r²SCAN+D4 predicts that cubic perovskite potassium magnesium fluoride (space group Pm3̄m) has a V/N of 12.5 Å3/atom. In the lab, KMgF3 (Pm-3m) shows a volume of 12.70 Å³/atom (diffraction).
PET-OMat-S (machine-learned potential) gives ordered Mn₃Si₀.₅Sn₀.₅C (space group P4/mmm) (-1.2% (001) biaxial strain) a V/N of 10.9 Å3/atom.
PET-OMAD-S (machine-learned potential) predicts that ordered Ca₀.₅Sr₀.₅Hg (space group Fm3̄m) has a lowest zone-centre optic mode frequency (negative when imaginary) of 49.65 cm^-1.
DFT-PBEsol predicts that Zr₂CO (space group R3̄m) has a density of 7.087 g cm⁻³, a mean nearest-neighbour (NN) spacing of 2.284 angstrom, a lattice parameter a of 3.257 angstrom and a mean Zr-site bond distance (CN = 6) of 2.311 angstrom.
LAK predicts that α-tungsten trioxide (space group P4/ncc) (remark: doubtful: it includes the strain energy of another functional's geometry) has a ΔH_f of -2.40 eV atom⁻¹. Experiment gives WO3 (P21/c) a formation enthalpy of -195.7 kcal/mol (298 K).
SevenNet-l3i5 (machine-learned potential) predicts that Co3PdSi4 (space group R3) has a lowest zone-centre optic mode frequency (negative when imaginary) of 113.8 cm^-1.
DFT-PBEsol gives ordered Ga₀.₅Al₀.₅As₀.₅Sb₀.₅ (space group R3m) (under uniaxial strain of -2% in the [0001] direction) (remark: without LO-TO splitting) a maximum zone-center phonon frequency (no LO-TO splitting) of 326 cm^-1.
DFT (r2SCAN) predicts that copper gallium oxide (space group Pna2₁) has a calculated electronic band gap of 0.30 eV. Experimentally, it has a band gap of 1.47 eV (powder, diffuse reflectance absorption edge).
PET-OMat-S (machine-learned potential) predicts that ordered W₀.₅Mo₀.₅N (space group Pmma) (+2.4% (010) biaxial strain) has a V/N of 10.4 Å3/atom.
DFT-PBEsol predicts that NaLiAg2In4S8 (space group C2) (+3% biaxial strain in the (001) plane) has a V/N of 24.9 Å3/atom.
Stillinger-Weber (force field) predicts that Hg₆SSe₅ (space group R3) has a bulk modulus K of 54 GPa.
DFT-PBEsol gives FeMnAs (space group P4/nmm) (+0.5% (001) biaxial strain) an electronic DOS in a window of about ±0.4 eV centered on the Fermi energy of 0.758 states/eV per atom, a largest atomic spin magnetic moment of 2.994 μ_B, an energy relative to the unstrained structure of 0.604 meV atom⁻¹ and a ⟨σ_∥⟩ (tension positive) of 1.229 GPa. Measurements on unstrained FeMnAs (Cu2Sb type, P4/nmm) find an ordered moment of 3.6 μB (for Mn, M(II) site, mainly Mn).